Crystal & Symmetry & System & Theory & Remark & Result & measured \\
\hline
Sn$_{2}$GeSi$_{3}$N$_{8}$ & C2, no. 5 & (001) plane strained biaxially by +0.8% & GGA-PBE & - & strain energy 1.747 meV/atom; mean in-plane normal stress in the tension-positive convention 3.091 GPa & - \\
HfPt$_{2}$SSe$_{5}$ & - & 2D sheet, +1% uniaxial strain along the shortest lattice vector & HSE06@PBE & doubtful & EA 4.59 eV & - \\
ZrSiO4 & P2/c & at 6 GPa & rigid-ion Morse (force field) & doubtful: it relaxed to a cell whose proportions differ from the given one's by over 8% & volume per atom 11.5 Å³/atom & ZrSiO4 (I41/amd) at ambient pressure: volume 10.95 Å³/atom (diffraction) \\
AgZr$_{2}$ & I4/mmm, no. 139 & - & r²SCAN & - & volumetric mass density 7.545 g/cm3; average nearest-neighbor distance 3.026 angstrom; unit cell dimension a 3.255 angstrom; c-axis length 12.06 angstrom; average of the 12 shortest interatomic distances from the Ag site 3.102 angstrom & a = 3.246, c = 12.004 Å (MoSi2 type) \\
HfSi$_{4}$CGe$_{4}$ & R3m, no. 160 & at 2.5 GPa & r²SCAN & - & volume per atom 18.7 Å³/atom & - \\
HfW$_{2}$S$_{3}$Se$_{3}$ & - & 2D sheet, +1% equibiaxial in-plane strain & SevenNet-0 (machine-learned potential) & - & strain energy 2.444 meV/atom; avg. in-plane σ$_{2D}$ (tension > 0) 1.178 N/m & - \\
hexagonal antiperovskite NaBa$_{3}$N & - & (10$\bar{1}$0) plane strained biaxially by -1% & PET-OMat-S (machine-learned potential) & - & volume per atom 43.4 Å³/atom & - \\
ordered Sn$_{0.75}$Si$_{0.25}$O$_{2}$ & R$\bar{3}$, no. 148 & +1% [11$\bar{2}$0] uniaxial strain & rigid-ion Morse (force field) & - & volume per atom 10.3 Å³/atom & - \\
ordered Ge$_{0.5}$Si$_{0.5}$O$_{2}$ & F$\bar{4}$3m, no. 216 & - & B3LYP & - & calculated direct band gap 6.371 eV & - \\
Li2NaGa2 & I4/mmm & - & PET-OMAD-S (machine-learned potential) & - & softest optical mode frequency at q = 0 (negative if unstable) 48.71 cm-1 & - \\
calcite-type scandium orthoborate & - & +3.6% shear deformation between [0001] and [1$\bar{1}$00] & vdW-DF-cx & - & electron band mass 1.35 m0 & - \\
rock-salt indium mononitride & Fm$\bar{3}$m, no. 225 & - & PET-OMAD-S (machine-learned potential) & without LO-TO splitting & ω$_{max}$(Γ) 296 cm-1 & InN (F-43m): highest zone-centre phonon 457 cm⁻¹ (film, Raman scattering) \\